DFT results

CsSeS (space group C2/c)
functional: r2SCAN+rVV10
computed bandgap energy: 0.71 eV

ErPdCu4 (space group F-43m)
functional: r²SCAN
mean atomic volume: 14.1 Å^3/atom

Ca4SmAsS4 (space group I4/m)
functional: r2SCAN+rVV10
calculated density: 3.61 g/cm3

(NO2)8Ag(PF6)7F6 (space group Cmmm)
functional: r²SCAN
optical dielectric constant calculated with r2SCAN: 1.98

Cs2NiAl4Si2 (space group I4/mmm)
functional: r2SCAN+rVV10
E_f: -0.23 eV per atom

SrTiV2O8 (space group C2/m)
functional: HSE
computed bandgap energy: 3.82 eV

B6AsP5 (space group C2)
functional: r²SCAN
calculated density: 3.40 g/cm3
signed distance to the hull of all other phases (positive above): 10 meV per atom
crystal binding energy relative to isolated atoms: 5.16 eV per atom

Mg26TiO27(100) surface (space group Fm-3m)
functional: r²SCAN
work function Φ: 1.99 eV

BaCu2GeSe2S2 (space group C2)
functional: r²SCAN
mean atomic volume: 24.6 Å^3/atom

Li2Mg11Cd4Ge2Te18 (space group C222)
functional: r²SCAN
calculated density: 4.23 g/cm3
signed distance to the hull of all other phases (positive above): 54 meV per atom
crystal binding energy relative to isolated atoms: 2.83 eV per atom

TaPd3Te (space group Amm2)
functional: GGA-PBEsol
E_f: -0.42 eV per atom

ZnI2 (space group P-3m1)
functional: r2SCAN+rVV10
shear modulus of elasticity: 10 GPa
modulus of elasticity: 27 GPa

Cd15Zn16AlPTe31 (space group Cm)
functional: r²SCAN
net spin moment: 0.00 μB per atom

CrGaB(010) surface (space group Cmcm), sites: 2
functional: RPA, on RPBE's structures
RPA adsorption energy of CO: -0.16 eV

AgC4N3 (space group Pc), no spin
functional: r2SCAN+D4
computed minimum direct band gap: 3.48 eV

NaZr2Ru2Ge2O (space group P4/nmm)
functional: a learned potential, on a structure that the potential relaxed and DFT didn't
volume after relaxation with a machine-learning interatomic potential instead of DFT: 17.01 Å^3/atom
MLIP formation energy (MLIP-relaxed structure, no DFT relaxation): -1.095 eV per atom
MLIP energy above competing phases (MLIP-relaxed structure, no DFT relaxation): 190 meV per atom

Tm11Sb2Te20 (space group P2/m)
functional: r²SCAN
mean atomic volume: 34.1 Å^3/atom

Li3SrAlO4 (space group P-1)
functional: PBEsol ΔSCF, scaled to measurement
estimated lowest 4f→5d absorption energy of Ce³⁺: 2.85 eV

Na2ScInS4 (space group R-3m)
functional: r²SCAN
incompressibility: 55 GPa

IrCuBe2 (space group Fm-3m)
functional: r²SCAN
net spin moment: 0.00 μB per atom

Mg6Cd6Sn12P23H (space group P1)
functional: HSEsol
computed bandgap energy: 1.72 eV

Y3Hf2N5 (space group P6_3/mmc)
functional: r²SCAN
E_f: -1.86 eV per atom

LiYO2 (space group Pnma)
functional: r²SCAN
computed bandgap energy: 5.31 eV

SrIr3O6 (space group C2/m)
functional: r²SCAN
E_f: -1.22 eV per atom

Ba6ZnSnON (space group P2)
functional: r²SCAN
calculated density: 5.17 g/cm3
signed distance to the hull of all other phases (positive above): 46 meV per atom
crystal binding energy relative to isolated atoms: 3.44 eV per atom

Mg3AsP (space group P3m1)
functional: HSE06 with spin-orbit coupling
computed bandgap energy: 1.68 eV

GeIrO4 (space group P2/m)
functional: r²SCAN
E_f: -1.15 eV per atom

NiAl2S3 (space group Cmc21)
functional: r²SCAN
mean atomic volume: 17.6 Å^3/atom

GeTe3 (space group Pmm2)
functional: r2SCAN+rVV10
mean atomic volume: 30.1 Å^3/atom

Zn2SnGeN4 (space group Pc)
functional: DD-r2SCANH with spin-orbit coupling
offset of the lowest direct gap above the band gap computed with DD-r²SCANH: 0.00 eV

zircon LuVO4
functional: r²SCAN
elongation ratio of the Wulff shape: 1.63
flatness of the Wulff polyhedron: 1
dominant facet family's share of the equilibrium crystal shape (ECS) area: 62 %
weighted surface energy of the Wulff shape: 0.82 J/m^2
E_f of a 5 nm nanoparticle: -3.158 eV per atom
sphericity of the Wulff shape: 0.85

CdHAsTeO6 (space group P2_1)
functional: vdW-DF-cx
E_f: -1.17 eV per atom